Calculated properties

| Compound | Space group | Case | Theory | Remark | Result | measured |
|---|---|---|---|---|---|---|
| infinite-layer CuCaO2 | - | - | DFT-HSE06 | - | electronic DOS in a window of about ±0.2 eV centered on the Fermi energy 0.139 states/eV per atom | - |
| Ni2Y2CSi2 | C2/m | at a pressure of 1.5 GPa | HISS | - | electronic DOS in a window of about ±0.2 eV centered on the Fermi energy 0.354 states/eV per atom | - |
| HgZnSi2Bi4 | I-4 | - | PBEsol+D3(BJ) | - | electronic DOS in a window of about ±0.2 eV centered on the Fermi energy 0.097 states/eV per atom | - |
| AlCo2Ta | Fm-3m | -2.25% axial strain along [110] at fixed cross-section | TPSS | - | electronic DOS in a window of about ±0.2 eV centered on the Fermi energy 0.237 states/eV per atom; average electron speed at the Fermi level 4.209 10⁵ m/s; spin polarization near the Fermi level 97.23 %; maximum local spin moment 1.021 μ_B | unstrained AlCo2Ta (Fm-3m): ordered moment = 0.75 μB (for Co) |
| Sc2O | P63mc | - | BEEF-vdW | - | electronic DOS in a window of about ±0.2 eV centered on the Fermi energy 0.996 states/eV per atom | - |
| CuInAsO4 | I-4 | - | DFT-PBEsol | - | electronic DOS in a window of about ±0.2 eV centered on the Fermi energy 0.237 states/eV per atom | - |
| SmLiS2 | R-3m | - | DFT-r2SCAN | - | electronic DOS in a window of about ±0.2 eV centered on the Fermi energy 0.587 states/eV per atom; average electron speed at the Fermi level 0.752 10⁵ m/s; spin polarization near the Fermi level 99.99 %; maximum local spin moment 5.139 μ_B | - |
| Ti2CN | Pmma | - | DFT-HSE06 | - | electronic DOS in a window of about ±0.2 eV centered on the Fermi energy 0.378 states/eV per atom | - |
| OsLi2Cl6 | R-3 | - | rVV10 | - | electronic DOS in a window of about ±0.2 eV centered on the Fermi energy 0.635 states/eV per atom; spin polarization near the Fermi level -99.97 %; VRH shear modulus G 11.48 GPa; aggregate Young's modulus Y (VRH) 29.23 GPa; elastic constant C11 50.98 GPa; elastic constant C12 15.63 GPa | - |
| GaAg5Zr | P4/mmm | at the lattice parameters of ZrPd5Ga | DFT-HSE06 | - | electronic DOS in a window of about ±0.2 eV centered on the Fermi energy 0.702 states/eV per atom | - |
| PtCuAl6 | P4/mmm | - | DFT-r2SCAN | - | electronic DOS in a window of about ±0.2 eV centered on the Fermi energy 0.375 states/eV per atom | - |
| GaBAsSb | Pmm2 | - | SCAN | - | electronic DOS in a window of about ±0.2 eV centered on the Fermi energy 0.032 states/eV per atom | - |
| HfTaIn4 | P4/mmm | +2% biaxial strain in the (001) plane | WC+SOC | - | electronic DOS in a window of about ±0.2 eV centered on the Fermi energy 0.529 states/eV per atom | - |
| Au4AgSr2Sb3 | P-4m2 | - | DFT-r2SCAN | - | electronic DOS in a window of about ±0.2 eV centered on the Fermi energy 0.282 states/eV per atom | - |
| FeCrV4 | P4/mmm | +2% (001) biaxial strain | WC | - | electronic DOS in a window of about ±0.2 eV centered on the Fermi energy 0.740 states/eV per atom | - |
| Tl4As3Bi | Amm2 | - | AM05 | - | electronic DOS in a window of about ±0.2 eV centered on the Fermi energy 0.176 states/eV per atom | - |
| CuPdSrGe2 | I-4m2 | - | optB88-vdW | - | electronic DOS in a window of about ±0.2 eV centered on the Fermi energy 0.483 states/eV per atom | - |
| Au3Cu | I4/mmm | - | r2SCAN+SOC | - | electronic DOS in a window of about ±0.2 eV centered on the Fermi energy 0.270 states/eV per atom; average electron speed at the Fermi level 11.32 10⁵ m/s | - |
| Sc2AuIn | P4/mmm | at 0.5 GPa | DFT-HSE06 | - | electronic DOS in a window of about ±0.2 eV centered on the Fermi energy 0.392 states/eV per atom | - |
| TaRuC | P-62m | - | MS0 | - | electronic DOS in a window of about ±0.2 eV centered on the Fermi energy 0.504 states/eV per atom | - |
| PbHfS3Te | P3m1 | at the lattice parameters of HfSnS3Te | rVV10 | - | electronic DOS in a window of about ±0.2 eV centered on the Fermi energy 0.478 states/eV per atom | - |
| L12 Co3Ti | - | -2.4% (110) biaxial strain | BLYP+SOC | doubtful: the cells may be in different spin or electronic states, so their differences needn't come from the stated change | electronic DOS in a window of about ±0.2 eV centered on the Fermi energy 1.360 states/eV per atom | - |
| AlPdNb | I4mm | - | r2SCAN+SOC | - | electronic DOS in a window of about ±0.2 eV centered on the Fermi energy 0.325 states/eV per atom; average electron speed at the Fermi level 5.260 10⁵ m/s | - |
| Ga2Co | P4/mmm | +1% (110) biaxial strain | DFT-PBEsol | - | electronic DOS in a window of about ±0.2 eV centered on the Fermi energy 0.547 states/eV per atom; average electron speed at the Fermi level 5.293 10⁵ m/s; isotropically averaged Drude plasma energy 5.839 eV; directionally averaged resistivity–mean free path product 9.123 10⁻¹⁶ Ω m²; energy difference ΔE with respect to the unstrained lattice 2.155 meV/atom; mean biaxial stress (tension positive) 2.326 GPa | - |
| RuV2Ti | F-43m | - | rSCAN | - | electronic DOS in a window of about ±0.2 eV centered on the Fermi energy 1.136 states/eV per atom; average electron speed at the Fermi level 3.777 10⁵ m/s | - |
| Al2W | Cmcm | at a pressure of 1.5 GPa | DFT-HSE06 | - | electronic DOS in a window of about ±0.2 eV centered on the Fermi energy 0.165 states/eV per atom | - |
| Li3PdIr2 | Cmmm | - | r2SCAN+rVV10 | - | electronic DOS in a window of about ±0.2 eV centered on the Fermi energy 0.765 states/eV per atom | - |
| Y2IrNi3 | R-3m | - | DFT-HSE06 | - | electronic DOS in a window of about ±0.2 eV centered on the Fermi energy 0.648 states/eV per atom; VRH shear modulus G 43.44 GPa; aggregate Young's modulus Y (VRH) 118.5 GPa; elastic constant C11 209.9 GPa; elastic constant C12 126.3 GPa; elastic constant C13 104.2 GPa | - |
| B19 PtMo | - | - | DFT-r2SCAN | - | electronic DOS in a window of about ±0.2 eV centered on the Fermi energy 0.642 states/eV per atom; average electron speed at the Fermi level 4.057 10⁵ m/s; isotropically averaged Drude plasma energy 5.195 eV; directionally averaged resistivity–mean free path product 10.02 10⁻¹⁶ Ω m² | - |
| Pb4CGe3 | P-4m2 | -3% (001) biaxial strain | vdW-DF3-opt2 | - | electronic DOS in a window of about ±0.2 eV centered on the Fermi energy 0.228 states/eV per atom; energy difference ΔE with respect to the unstrained lattice 9.094 meV/atom; mean biaxial stress (tension positive) -1.828 GPa | - |
| In3Sc2Sr | P4/mmm | at the lattice parameters of CaSc2In3 | TM | - | electronic DOS in a window of about ±0.2 eV centered on the Fermi energy 0.677 states/eV per atom | - |
| RuSi | Immm | - | WC | - | electronic DOS in a window of about ±0.2 eV centered on the Fermi energy 0.413 states/eV per atom; average electron speed at the Fermi level 4.399 10⁵ m/s | - |